With LDA, we obtain for BaSrFeRuO₆ in R3̄m (superlattice with 2/2 periodicity) a net magnetization of 0.60 μB/atom.
With PBEsol, we obtain for MgZnO2 in P3m1 (3 + 3 superlattice) a K_0 of 131 GPa.
Calculations on HfFeIr2Co2Al2 in P-4m2 with optB86b-vdW yield a theoretical E_gap of 0.00 eV.
With PET-OMat-S+D3(BJ) (machine-learned potential), we obtain for beryllium aluminum gallium telluride (BeAlGaTe₄) in P1 (superlattice with 2/2 periodicity) a cell volume per atom of 27.9 Å^3/atom.
With rVV10, we obtain for a sheet of SiS2 an EA of 5.26 eV.
With PBEsol, we obtain for TaTeS₃ in Ama2 a ΔE_f of -0.56 eV atom⁻¹.
Calculations on the Mo-Co-Cu compound Mo₂CoCu in Pmm2 with PBEsol yield a density of electronic states g(E) within roughly 0.4 eV on either side of the Fermi level of 0.790 states/eV per atom and a highest zone-center phonon frequency of the computed cell of 279.8 cm^-1.
With LDA, we obtain for PbSn2S2Se in Cmc21 a theoretical E_gap of 0.70 eV.
Calculations on LiLaCu2P2 in P-3m1 with PET-MAD-S 1.6 (machine-learned potential) yield a second-order elastic constant C44 of 39.01 GPa, a highest zone-center phonon frequency of the computed cell of 338.4 cm^-1, a Poisson's ratio from the Hill-averaged bulk and shear moduli of 0.276, a longitudinal wave velocity of the polycrystalline aggregate of 5.084 km s⁻¹, a polycrystalline transverse sound velocity of 2.828 km s⁻¹ and a Debye temperature derived from elastic moduli of 370.9 K.
Calculations on the Ir-Ga-Sn-Pb compound Ir₄GaSn₂Pb in P6̄m2 (superlattice with 1/1 periodicity) with MS2 (remark: doubtful: it includes the strain energy of another functional's geometry) yield a ΔE_f of -0.06 eV atom⁻¹.
With r2SCAN+SOC, we obtain for the Cd-Y-Al compound CdY₃Al₂ in P4/mmm a theoretical E_gap of 0.00 eV.
Calculations on CoNiAu2Cu2In2 in P-4m2 (1 + 1 superlattice) with PBEsol (remark: not the ground state) yield a net magnetization of 0.06 μB/atom.
With r2SCAN, we obtain for monoclinic Cu2SiS3 in Cc an electron effective mass m* of 0.27 m₀.
With HSE06, we obtain for Sr₂MgZnP₂F₂ in P2₁/m (superlattice with 2/2 periodicity) a cell volume per atom of 19.1 Å^3/atom.
With AM05, we obtain for Al2SeS in Cmmm (1 + 1 superlattice) a theoretical E_gap of 0.37 eV.
Calculations on BaSrAt₄ in P3̄m1 (superlattice with 1/1 periodicity) with PET-MAD-S 1.6+D3(BJ) (machine-learned potential) yield a second-order elastic constant C44 of 7.02 GPa and a Poisson's ratio from the Hill-averaged bulk and shear moduli of 0.311.
Calculations on ZrGeO₄ in I4₁/amd with r2SCAN yield a cell volume per atom of 11.8 Å^3/atom. Measurements on ZrGeO4 (I41/a) find a volume of 10.41 Å³/atom (diffraction).
Calculations on tin lead telluride (SnPbTe₂) in P4/mmm (superlattice with 3/3 periodicity) with SevenNet-0 (machine-learned potential) yield a cell volume per atom of 34.1 Å^3/atom.
Calculations on lithium rhenium sulfide (Li₂ReS₃) in R3̄c with r2SCAN yield a density of electronic states g(E) within roughly 0.4 eV on either side of the Fermi level of 0.462 states/eV per atom.
With r2SCAN, we obtain for the Cd-Co-Cu compound Cd₄CoCu₃ in P4/mmm (remark: doubtful) a ΔE_f of 0.13 eV atom⁻¹.
With optPBE-vdW, we obtain for Zn2VSe4 in I-4 a density of electronic states g(E) within roughly 0.4 eV on either side of the Fermi level of 0.312 states/eV per atom, a spin polarization near E_F of 95.22 % and a largest local magnetic moment (spin contribution) of 1.086 μB.
Calculations on the Nb-Fe-Co compound NbFeCo₄ in F4̄3m with r2SCAN (remark: doubtful: it includes the strain energy of another functional's geometry) yield a ΔE_f of -0.04 eV atom⁻¹.
Calculations on tantalum niobium sulfide (TaNbS₄) in P3̄m1 (superlattice with 2/2 periodicity) with PBEsol+DMFT yield a theoretical E_gap of 0.00 eV.
Calculations on WFePt2 in P4/mmm with mBEEF yield a ΔE_f of -0.37 eV atom⁻¹.